First-principles data

We ran revPBE on MgNb$_2$O$_6$ (P2/c) and found that its calculated bandgap is 0.65 eV. Measurements on MgNb2O6 (Pbcn) find an optical gap of 4.2 eV (single crystal, 15 K, optical absorption edge). We ran GGA-PBE on Ti$_2$TaNi$_2$Al$_{11}$ (P4mm) ((100)-plane biaxial strain: +3%, cell clamped out of plane) and found that its calculated bandgap is 0.00 eV. We ran HSEsol+SOC on Ni2TeSe (P-6m2) and found that its calculated bandgap is 0.00 eV. We ran r²SCAN+D3(BJ) on rock-salt MgO and found that its calculated bandgap is 5.83 eV. When it is measured, the band gap is 7.8 eV (direct). We ran rev-vdW-DF2 on ThCr2Si2-type SrPd$_2$Sb$_2$ and found that its calculated bandgap is 0.00 eV. In the lab, it shows a band gap of 0 eV (a metal, no gap). When Cs3CuO (P63/mmc) (-1% uniaxial strain along [1-100]) is calculated with mBJ, the calculated bandgap is 1.92 eV. When Mn$_2$PtPd (Pmmm) is calculated with LDA, the calculated bandgap is 0.00 eV. When tetragonal PbTiO$_3$ (-1.5% strain applied along the [110] axis) is calculated with GW (G0W0 from PBE), the calculated bandgap is 3.79 eV. When cubic ZrO2 (Fm-3m) is calculated with GW (G0W0 from LDA), the calculated bandgap is 5.12 eV. Measurements on it find a band gap of 5.8 eV (cubic fluorite, indirect). We ran GGA-PBE on YSc$_2$InN$_4$ (I4/mmm) (+2.25% strain applied along the [100] axis) and found that its calculated bandgap is 0.64 eV. When MgZnSn$_2$O$_6$ (R3) (biaxially strained by -1.5% in the (0001) plane) is calculated with PBE0@PBE, the calculated bandgap is 4.70 eV. When α-B (biaxially strained by -0.8% in the (10-10) plane) is calculated with GW (G0W0 from PBE), the calculated bandgap is 1.87 eV. Experiment gives unstrained B (β, R-3m) a band gap of 1.5 eV (300 K). When InGaN2 (P3m1) is calculated with revPBE+D3(BJ), the calculated bandgap is 0.39 eV. When In0.5Ga0.5N (alloy, wurtzite, P63mc) is measured, the band gap is 1.75 eV (film, 295 K, optical absorption). When Ge$_7$Si (Pmm2) (biaxially strained by +3% in the (100) plane) is calculated with GGA-PBEsol, the calculated bandgap is 0.00 eV. When TiW2MoS8 (P3m1) (-3% uniaxial strain along [11-20]) is calculated with LDA, the calculated bandgap is 0.00 eV. When AuAlTeSe (Pmm2) (at p = 6 GPa) is calculated with LDA, the calculated bandgap is 0.00 eV. When 6H-GeC (P6$_3$mc) (initial space group P63mc, form 2) is calculated with GGA-PBE, the calculated bandgap is 2.12 eV. When Mn2Cu3Ni3 (P4mm) (on the lattice of Mn2Pt3Ni3) is calculated with LDA, the calculated bandgap is 0.00 eV. We ran HSE06@PBE on CsInClBr (P4mm) and found that its calculated bandgap is 3.39 eV. When Sc$_2$Ta$_2$Al$_3$GaSi$_4$ (C2) (biaxially strained by -1% in the (001) plane) is calculated with GGA-PBE, the calculated bandgap is 0.00 eV. We ran r²SCAN+SOC on Nb2CAl MAX phase (P63/mmc) and found that its calculated bandgap is 0.00 eV. As measured, it has a band gap of 0 eV (MAX phase, a metal, no gap). We ran SCAN on Y$_2$O$_3$ (P4$_2$/mcm) and found that its calculated bandgap is 0.83 eV. In the lab, Y2O3 (Ia-3) shows a band gap of 5.6 eV (approximate value). When TiHfCN (P4/mmm) (-0.8% strain applied along the [001] axis) is calculated with r²SCAN, the calculated bandgap is 0.00 eV. When a freestanding sheet of HfTiS$_6$ is calculated with HSE, the calculated bandgap is 1.49 eV. When MoTaS4 (P-6m2) is calculated with rSCAN, the calculated bandgap is 0.00 eV. We ran GGA-PBE on ReNi$_2$Zn (Pmmm) (using the MnNi$_2$Zn cell parameters) and found that its calculated bandgap is 0.00 eV. We ran GW (G0W0 from PBE) on half-Heusler HfNiSi and found that its calculated bandgap is 1.34 eV. When ZnAl$_2$GeO$_6$ (I4/m) is calculated with GGA-PBEsol, the calculated bandgap is 0.99 eV. When GaAlN$_2$ (P3m1) (ordered P3m1 structure with 33% unlike-atom pairs) is calculated with HSE06@PBE, the calculated bandgap is 4.11 eV. We ran GGA-PBEsol on Mg$_3$ZnTe$_4$ (Cmmm) (+3% strain applied along the [001] axis) (remark: doubtful: the gap is so narrow that the bands may be crossed or inverted) and found that its calculated bandgap is 0.13 eV. When GaAs (P6$_3$mc) (using the GaP cell parameters) is calculated with HSE, the calculated bandgap is 1.71 eV. When unstrained GaAs (zincblende, F-43m) is measured, the band gap is 1.42 eV (300 K, spectroscopic ellipsometry). When Al$_3$PAsSb (P3m1) (strained +0.75% in shear between [0001] and [11-20]) is calculated with GGA-PBEsol, the calculated bandgap is 0.39 eV.